First-principles data

DFT-r2SCAN run on Mg3PBrI2 [Pm] (remark: without LO-TO splitting) finished: highest phonon wavenumber at q = 0 (without LO–TO splitting) = 416 cm^-1
DFT (LDA) run on Cd2Pd [P-3m1] (remark: without LO-TO splitting) finished: highest phonon wavenumber at q = 0 (without LO–TO splitting) = 186 cm^-1
PET-OMat-S (machine-learned potential) run on CuZn2Mg3 [Cmmm] (remark: without LO-TO splitting) finished: highest phonon wavenumber at q = 0 (without LO–TO splitting) = 256 cm^-1
MACE-MPA-0 (machine-learned potential) run on Pt5Rh [Cmmm], -3% biaxial strain in the (010) plane (remark: without LO-TO splitting) finished: highest phonon wavenumber at q = 0 (without LO–TO splitting) = 205 cm^-1
DFT-r2SCAN run on PtVGe [P2_1/m], +4.5% biaxial strain in the (100) plane (remark: without LO-TO splitting) finished: highest phonon wavenumber at q = 0 (without LO–TO splitting) = 280 cm^-1
DFT-PBEsol run on Co2MnMg [P4/mmm], -2.25% biaxial strain in the (001) plane, other dimensions held (remark: without LO-TO splitting) finished: highest phonon wavenumber at q = 0 (without LO–TO splitting) = 330 cm^-1
DFT-PBEsol run on HfScSbO6 [P312] (remark: without LO-TO splitting) finished: highest phonon wavenumber at q = 0 (without LO–TO splitting) = 666 cm^-1
DFT-PBEsol run on SnCa8GeP2 [I4/mmm], at 3 GPa (remark: without LO-TO splitting) finished: highest phonon wavenumber at q = 0 (without LO–TO splitting) = 245 cm^-1
PET-OMat-S (machine-learned potential) run on Ru2Zr2Ca [I4/mmm] (remark: without LO-TO splitting) finished: highest phonon wavenumber at q = 0 (without LO–TO splitting) = 237 cm^-1
DFT-PBEsol run on NbP [Cmcm] (remark: without LO-TO splitting) finished: highest phonon wavenumber at q = 0 (without LO–TO splitting) = 419 cm^-1 [experimental value: NbP (I41md): highest zone-centre phonon 391 cm⁻¹ (single crystal, Raman at room temperature)]
DFT-HSE06 run on PdNb5 [Cmmm], -1% biaxial strain in the (010) plane (remark: without LO-TO splitting) finished: highest phonon wavenumber at q = 0 (without LO–TO splitting) = 249 cm^-1
DFT-PBEsol run on AlCaF6 [Fm-3m], +1.5% uniaxial strain along [111], other dimensions held (remark: without LO-TO splitting) finished: highest phonon wavenumber at q = 0 (without LO–TO splitting) = 569 cm^-1
DFT-r2SCAN run on Al2In2Sc3N7 [R-3m], -2% biaxial strain in the (0001) plane (remark: without LO-TO splitting) finished: highest phonon wavenumber at q = 0 (without LO–TO splitting) = 743 cm^-1
PET-OMat-S (machine-learned potential) run on ScCuOSe [P4/nmm] (remark: without LO-TO splitting) finished: highest phonon wavenumber at q = 0 (without LO–TO splitting) = 540 cm^-1
GAM run on CdRbP [P6_3/mmc], on the lattice of KCdP (remark: without LO-TO splitting) finished: highest phonon wavenumber at q = 0 (without LO–TO splitting) = 247 cm^-1
DFT-PBEsol run on MgHg3S2Se2 [Cmm2] (remark: without LO-TO splitting) finished: highest phonon wavenumber at q = 0 (without LO–TO splitting) = 328 cm^-1
GFN1-xTB (tight binding) run on AgCu2I4 [I-4] (remark: without LO-TO splitting) finished: highest phonon wavenumber at q = 0 (without LO–TO splitting) = 194 cm^-1
DFT-PBEsol run on TaScSrBaO6 [Cm] (remark: without LO-TO splitting) finished: highest phonon wavenumber at q = 0 (without LO–TO splitting) = 817 cm^-1
DFT-r2SCAN run on SnTi2 [P6_3/mmc], -3% biaxial strain in the (0001) plane (remark: without LO-TO splitting) finished: highest phonon wavenumber at q = 0 (without LO–TO splitting) = 303 cm^-1
PET-MAD-S 1.6 (machine-learned potential) run on Au3CuY2Mg2 [I4mm] (remark: without LO-TO splitting) finished: highest phonon wavenumber at q = 0 (without LO–TO splitting) = 242 cm^-1
PET-MAD-S 1.6+D3(BJ) (machine-learned potential) run on AlInCl6 [C2], +1% biaxial strain in the (001) plane (remark: without LO-TO splitting) finished: highest phonon wavenumber at q = 0 (without LO–TO splitting) = 369 cm^-1
AM05 run on SnCu [P6/mmm] (remark: without LO-TO splitting) finished: highest phonon wavenumber at q = 0 (without LO–TO splitting) = 201 cm^-1
DFT-r2SCAN run on Rh2Re [Cmcm], +1% biaxial strain in the (010) plane (remark: without LO-TO splitting) finished: highest phonon wavenumber at q = 0 (without LO–TO splitting) = 245 cm^-1
DFT-PBEsol run on FeNaO3 [R-3] (remark: without LO-TO splitting) finished: highest phonon wavenumber at q = 0 (without LO–TO splitting) = 660 cm^-1
DFT-HSE06 run on W3Al [P4/mmm] (remark: without LO-TO splitting) finished: highest phonon wavenumber at q = 0 (without LO–TO splitting) = 353 cm^-1
DFT-PBEsol run on Rh3PtAl4 [P4/mmm] (remark: without LO-TO splitting) finished: highest phonon wavenumber at q = 0 (without LO–TO splitting) = 379 cm^-1
DFT-PBEsol run on Sn4Te3Se [C2] (remark: without LO-TO splitting) finished: highest phonon wavenumber at q = 0 (without LO–TO splitting) = 108 cm^-1
DFT-r2SCAN run on 21R-SiC, +3.6% uniaxial strain along [1-100] (remark: without LO-TO splitting) finished: highest phonon wavenumber at q = 0 (without LO–TO splitting) = 948 cm^-1 [experimental value: unstrained SiC (3C (zinc blende), F-43m): highest zone-centre phonon 797.5 cm⁻¹ (292 K, FTIR reflectance)]
PET-OMAD-S (machine-learned potential) run on Al5P2As2Bi [R3m], -1.5% biaxial strain in the (0001) plane (remark: without LO-TO splitting) finished: highest phonon wavenumber at q = 0 (without LO–TO splitting) = 439 cm^-1
PET-OMAD-S (machine-learned potential) run on cinnabar (HgS) [P3_221] (remark: without LO-TO splitting) finished: highest phonon wavenumber at q = 0 (without LO–TO splitting) = 329 cm^-1 [experimental value: highest zone-centre phonon 347.6 cm⁻¹ (cinnabar, powder, Raman spectroscopy)]
DFT-r2SCAN run on W4Rh [I4/m] (remark: without LO-TO splitting) finished: highest phonon wavenumber at q = 0 (without LO–TO splitting) = 195 cm^-1
DFT-PBEsol run on Al3CuAuNiZr3 [P-6] (remark: without LO-TO splitting) finished: highest phonon wavenumber at q = 0 (without LO–TO splitting) = 350 cm^-1